Simulation summary

compound; space group; system; theory; remark; result; experiment
CaYO4; No. 8; (010) surface, 3.7 Å thick film; DFT-PBEsol; -; N(E) within ~0.2 eV of EF 1.158 states/eV per atom; -
Ta3W3SiGe2; No. 174; -; DFT-PBEsol; -; volume per atom 15.6 Å3/atom; -
CaCu2P2; No. 129; (100) surface, 6.0 Å thick film; DFT-r2SCAN; -; E_surf 0.90 J/m2; -
ErTiGe; -; thin film exposing the (001) face, ~8 Å thick; LDA+U; -; total magnetic moment per atom 0.76 Bohr magnetons per atom; -
CdAs2 (cadmium diarsenide); No. 98; Bi_As, sublattice concentration 1/16; DFT-HSE06; doubtful: it includes the strain energy of another functional's geometry; substitution energy E_sub 0.52 eV; -
Rb4PtAs2; No. 166; (11-20) surface, 14.5 Å thick film; r²SCAN+SOC; -; CBM depth below vacuum 2.10 eV; -
NaBi2; No. 227; Sn_Bi, sublattice concentration 1/16; SevenNet-l3i5 (machine-learned potential); -; substitution energy E_sub -0.01 eV; -
PtSbSe; No. 156; -; DFT-r2SCAN; -; calculated band gap Eg 0.00 eV; -
L10 CoPt; -; -; DFT-PBEsol; -; volume per atom 12.9 Å3/atom; volume = 13.34 Å³/atom (diffraction)
AuAgIn; No. 129; (100) surface, 8.9 Å thick film; DFT-r2SCAN; doubtful; work function φ 4.31 eV; -
ordered LaZnSi0.25Ge0.75; No. 5; -; DFT-PBEsol; -; calculated band gap Eg 0.00 eV; -
In4GaN5; Imm2; neutral In interstitial, 30-atom cell, from the pure elements; GAM; doubtful: it includes the strain energy of another functional's geometry; defect formation enthalpy ΔHf 7.29 eV; -
Pd4Au5; No. 139; (100) surface, 4.3 Å thick film; HSE03; doubtful; N(E) within ~0.2 eV of EF 0.379 states/eV per atom; -
molybdic oxide-II; -; Bi_Mo, Bi doping level: 25%; DSH; doubtful: differences from other cells or methods may come from unequal k-meshes, smearings or other settings; largest atomic spin magnetic moment 0.975 μB; -
Pd3Te2Se2; No. 8; -; HISS; -; calculated band gap Eg 0.00 eV; -
ZrBrClI2; No. 5; -; r²SCAN+D3(BJ); -; formation energy per atom -1.66 eV atom⁻¹; -
Ni2AgCuAl6; No. 156; -; DFT-r2SCAN; -; N(E) within ~0.2 eV of EF 0.183 states/eV per atom; -
Ti2CoGa3; No. 194; (10-10) surface, 8.7 Å thick film; DFT-HSE06; -; work function φ 3.95 eV; -
MnRhNiAl; No. 216; -; DFT-PBEsol; -; volume per atom 12.6 Å3/atom; -
Y3Zn; P4/mmm; Cu substituting for Zn, 1 in 8; DFT-HSE06; -; N(E) within ~0.4 eV of EF 0.999 states/eV per atom; -
PtAuSn4; P4/mmm; -; DFT-PBEsol; -; "N(E) within ~0.2 eV of EF 0.447 states/eV per atom; GH 13.25 GPa; Young's modulus (Voigt–Reuss–Hill average) 37.91 GPa; stiffness matrix element C11 109.3 GPa; stiffness matrix element C12 91.04 GPa; stiffness matrix element C13 73.34 GPa"; -
HfSn4SSe9; -; two-dimensional structure; DFT (LDA); doubtful; VBM depth below vacuum 6.06 eV; -
NbMnCoGa; No. 216; (110) surface, 6.2 Å thick film; DFT-HSE06; -; total magnetic moment per atom 1.10 Bohr magnetons per atom; -
AgCd2AlS4; No. 121; Ge_Al, sublattice concentration 1/4; DFT-r2SCAN; -; "unit cell dimension a 5.836 Å; cell parameter along the c axis 11.06 Å; mean dopant-site bond length (CN = 4) 2.371 Å; lattice volume change on a per-atom basis 1.209 %"; -